First-principles data

According to PBE+D3(BJ), gamma-InSe has a volume of 29.3 Å³/atom.
According to PBEsol, Li₂GaPTe (P4/mmm, No. 123) has a volume of 19.6 Å³/atom.
According to MACE-MPA-0 (machine-learned potential), rhombohedral GeSe (R3m) has an energy of formation of -0.22 eV/atom. Experimentally, GeSe (Pnma) has a formation enthalpy of -50.3 kJ/mol (298.15 K, fluorine combustion calorimetry).
At the PBE level, 2H-BaCoO₃ (P6₃/mmc, No. 194) shows a net moment of 0.20 μB/atom.
According to r²SCAN+rVV10, a 2D form of SnSSe (Cm, No. 8) (thickness of 2 layers) has a hole mass (harmonic mean over directions) of 0.367 m_e.
At the PBEsol level, Ru3RhCo2Al6 (Cmmm) shows a density of states within about 0.4 eV of the Fermi level of 0.634 states/eV per atom.
At the r2SCAN level, Pd₄Se (001) (P4̄2₁c, No. 114) (d_slab = 11.3 Å) (remark: doubtful: it includes the strain energy of another functional's geometry) shows a surface energy of 1.24 J/m2.
At the PBE level, NaInSi₂O₆ (C2/c, No. 15) shows a volume of 12.1 Å³/atom. Experiment gives NaInSi2O6 (C2/c) a volume of 11.59 Å³/atom (diffraction).
At the r2SCAN level, In₃GaAl₂Sb₆ (P3m1, No. 156) shows a lattice constant a of 4.498 Å and a lattice constant c of 22.06 Å.
According to HSE06, ordered AlP₀.₅As₀.₅ (112̄0) (R3m, No. 160) (d_slab = 9.9 Å) has a theoretical smallest direct gap of 1.820 eV.
At the LDA level, CoSnO₃ (R3̄, No. 148) shows a density of states within about 0.4 eV of the Fermi level of 0.655 states/eV per atom, a spin polarisation near the Fermi level of -98.31 % and a largest spin moment on one atom of 2.552 μB.
At the PBEsol level, SnGeSi (100) (Ima2, No. 46) (H-capped slab of thickness 4.1 Å) shows an electron affinity of 3.13 eV.
At the PBE level, the (100) surface of Fe2GeSi (P21) (13.7 Å film) shows a net moment of 0.58 μB/atom.
At the PBEsol level, a (110) slab of TaC (ca. 8 Å thick, outermost tantalum exchanged for titanium) shows a mean distance to the nearest neighbour of 2.105 Å, a height between the outermost atoms of 6.136 Å and a distance from a replaced site to the nearest atom of the rest of the film of 2.043 Å.
According to PBE+D4, a neutral C vacancy defect in LiCH₃S₃ (Pna2₁, No. 33) (pure-element reservoirs, 64-atom supercell) (remark: doubtful: it includes the strain energy of another functional's geometry) has a defect formation energy of -0.35 eV.
At the PBE level, TaWMo2Se8 (Pmm2) (remark: doubtful) shows a density of states within about 0.4 eV of the Fermi level of 0.273 states/eV per atom.
According to PBEsol, the (101) surface of CuO (P42/mmc) (7.6 Å film) has a work function of 5.40 eV. Measurements on CuO (C2/c) find a work function of 5.34 eV (photoelectric threshold of semiconductor, surface possibly not fully clean).
According to PET-OMat-S (machine-learned potential), a neutral O vacancy (site 1 of 2) in NbO2 (I41/a) (24-atom cell, Nb-rich) has a defect formation energy of 1.79 eV.
According to r2SCAN, an O-on-N substitution (site 3 of 3) in ordered Hf₀.₈Zr₀.₂N (Immm, No. 71) (10% O-doped) has a density of states within about 0.4 eV of the Fermi level of 0.302 states/eV per atom.
At the PBE level, LaZn₂InAs (100) (P4/nmm, No. 129) (d_slab = 7.1 Å) shows a density of states within about 0.2 eV of the Fermi level of 0.518 states/eV per atom.
According to HSEsol, K2PtCl6-type Rb₂TiCl₆ (111) (d_slab = 11.8 Å) has an ionization energy of 7.71 eV.
At the PBEsol level, ordered HfZn₀.₅Hg₀.₅O₃ (R3, No. 146) shows a mean electron mass of 0.35 m_e.
At the MACE-MPA-0 (machine-learned potential) level, a neutral Al vacancy defect (site 5 of 6) in ordered AlAs₀.₅Sb₀.₅ (P1, No. 1) (pure-element reservoirs, 24-atom supercell) shows a defect formation energy of 2.23 eV.
According to SevenNet-0 (machine-learned potential), Ga substituting for Ge (site 4 of 4) in Ge4SiC (P3m1) (1 in 16) has a substitution energy of 0.13 eV.